Simulation summary

formula & symmetry & case & method & remark & result & expt. \\
\hline
orthorhombic PbBaO$_{3}$ & Imma & - & vdW-DF-cx & - & average volume per atom 15.9 Å3/atom & volume = 15.44 Å³/atom (diffraction) \\
trigonal CuPd$_{2}$Pt$_{3}$ & P-3m1 & - & PET-OMAD-S (machine-learned potential) & without LO-TO splitting & top zone-centre optical mode 241 cm^-1 & - \\
trigonal NaScTe$_{2}$ & P-3m1 & - & vdW-DF2 & - & harmonic mean of the directional hole effective masses 0.303 m0; G$_{VRH}$ 18.28 GPa; aggregate Young's modulus Y (VRH) 45.80 GPa; elastic stiffness coefficient c$_{11}$ 65.77 GPa; elastic stiffness coefficient c$_{12}$ 23.33 GPa & - \\
cubic La$_{2}$MgY & Fm-3m & in the CaMgLa$_{2}$ lattice & WC & - & DOS near E$_{F}$ (about ±0.2 eV) 1.485 states/eV per atom; Fermi velocity averaged over the Fermi surface 2.825 10⁵ m/s & - \\